Simulation summary

Task: estimate the MACE-MPA-0 (machine-learned potential) result for WFe3 in P4/mmm, No. 123.
Answer: cell volume per atom 13 Å3/atom

Q: What does r2SCAN meta-GGA give for Ba2SrLu4O9 in R32, No. 155 (at p = 10 GPa)?
A: The cell volume per atom is 15 Å3/atom.

Q: What does AM05 give for CaScMn2Ge2 in P-3m1 (spins parallel)?
A: The cell volume per atom is 18 Å3/atom.

Q: What does DFT (PBEsol) give for In8AlGaAs10 in Cm, No. 8 (+2% uniaxial strain parallel to [010])?
A: The cell volume per atom is 27 Å3/atom.

Q: What does r²SCAN+rVV10 give for CO2 in P4_2/mnm, No. 136 (remark: doubtful)?
A: The cell volume per atom is 13 Å3/atom.
Measurements on CO2 (Pa-3) find a volume of 14.82 Å³/atom (150 K, diffraction).

Q: What does DFT (PBEsol) give for TiTaCr4 in F-43m?
A: The cell volume per atom is 13 Å3/atom.

Task: estimate the DFT-LDA result for V4GaPb in P4/mmm, No. 123.
Answer: cell volume per atom 14 Å3/atom

Task: estimate the EAM (force field) result for Ni4Ag in I4/m, No. 87.
Answer: cell volume per atom 12 Å3/atom